Calculated properties

## AlGa3GeO8 [Cm, No. 8]
r2SCAN results
average volume per atom: 10.6 Å3/atom

## MnNiGa [P63/mmc, No. 194]
HSE06 results
remark: doubtful
average volume per atom: 13.5 Å3/atom

## BiGaTeO6 [P312]
r2SCAN results
average volume per atom: 12.8 Å3/atom

## Sc2Si [P63/mmc, No. 194]
LDA results
average volume per atom: 17.9 Å3/atom

## CoNiAl4 [P4/mmm]
r²SCAN+rVV10 results
average volume per atom: 14.8 Å3/atom

## ordered Ba0.5Ca0.5AgAs [P-3m1, No. 164], -2% biaxial strain parallel to (11-20)
HSE06 results
average volume per atom: 24.3 Å3/atom

## In3Te4 [R-3m, No. 166], -1.5% strain applied along the [1-100] axis
BEEF-vdW results
average volume per atom: 33.4 Å3/atom

## TaAl2 [Pmmn]
PBEsol results
average volume per atom: 16.7 Å3/atom

## CaBiS3 [C2/m, No. 12]
PBEsol results
average volume per atom: 26.3 Å3/atom

## NaYRuH6 [F-43m], -0.8% biaxial strain in the (111) plane
vdW-DF-cx results
average volume per atom: 9.3 Å3/atom

## ordered Ba0.5Sr0.5Au2AgZn2 [C2/m, No. 12], at a pressure of 6 GPa
PET-OMAD-S (machine-learned potential) results
average volume per atom: 19.1 Å3/atom

## Ba2N2I [C2/c]
HSE06 results
average volume per atom: 27.3 Å3/atom

## CaSnSe2 [P4/mmm]
SCAN+rVV10 results
average volume per atom: 26.4 Å3/atom

## Pb2SnBr6 [R-3m, No. 166], at a pressure of 1 GPa
LDA results
average volume per atom: 30.8 Å3/atom

## strontium carbide-I, +0.5% biaxial strain parallel to (100)
PET-OMat-S (machine-learned potential) results
average volume per atom: 19.4 Å3/atom
observed: unstrained SrC2 (I4/mmm): volume 19.09 Å³/atom (diffraction)

## ordered Sn0.125Si0.875 [Cmm2, No. 35]
MACE-MPA-0 (machine-learned potential) results
average volume per atom: 23.3 Å3/atom

## Al2Ga2N2PAs [Fmm2, No. 42]
SG4 results
average volume per atom: 15.4 Å3/atom

## ordered Mg0.5Hg0.5Se0.75Te0.25 [P3m1, No. 156]
LDA results
average volume per atom: 28.6 Å3/atom

## ZrTaZn [Imma, No. 74]
PET-OMAD-S (machine-learned potential) results
average volume per atom: 18.0 Å3/atom

## A15 Nb3Au, -0.5% biaxial strain parallel to (110)
HSE06 results
average volume per atom: 17.5 Å3/atom
observed: unstrained Nb3Au (Pm-3n): volume 17.56 Å³/atom (diffraction)

## Y4N2S2Se [C2/m, No. 12]
r2SCAN results
average volume per atom: 21.9 Å3/atom

## indium monosulfide [Pnnm, No. 58]
N12 results
average volume per atom: 24.7 Å3/atom
observed: volume 23.29 Å³/atom (diffraction)

## BeZn2Te3 [Cc, No. 9]
SevenNet-0 (machine-learned potential) results
average volume per atom: 27.2 Å3/atom

## chalcopyrite silver indium selenide, -1.5% strain applied along the [110] axis
r2SCAN results
average volume per atom: 28.0 Å3/atom
observed: unstrained AgInSe2 (I-42d): volume 27.27 Å³/atom (diffraction)

## Ni3Sn [P63/mmc], +0.8% biaxial strain in the (0001) plane
optB88-vdW results
average volume per atom: 13.1 Å3/atom
observed: unstrained Ni3Sn (P63/mmc): volume 12.89 Å³/atom (diffraction)

## RhClI2 [C2/m]
SCAN+rVV10 results
average volume per atom: 29.5 Å3/atom

## YCoIn5 [P4/mmm, No. 123]
r²SCAN+rVV10 results
average volume per atom: 21.7 Å3/atom

## MgHfCu2Ga2 [P-3m1, No. 164]
r2SCAN results
average volume per atom: 15.9 Å3/atom

## NbTa2MoB4 [Amm2]
r2SCAN results
average volume per atom: 11.0 Å3/atom

## Sr2ScLaIr [P4/mmm]
r²SCAN-L results
average volume per atom: 38.2 Å3/atom

## ordered Ba0.5Sr0.5AgZn [P-3m1, No. 164]
LDA results
average volume per atom: 25.0 Å3/atom

## YZr2N3 [I4/mmm, No. 139]
PBEsol results
average volume per atom: 12.5 Å3/atom